PBE predicts that RuNiCo3 (I4mm) has a product of resistivity and electron mean free path in the ab plane of 5.986 10⁻¹⁶ Ω m² and a ρλ along the c-axis of 9.119 10⁻¹⁶ Ω m².

Measurements on LiCaPb (P-6m2) find a volume of 25.73 Å³/atom (293 K, diffraction). PBEsol gives LiCaPb (#187) a cell volume per atom of 25.1 Å³/atom.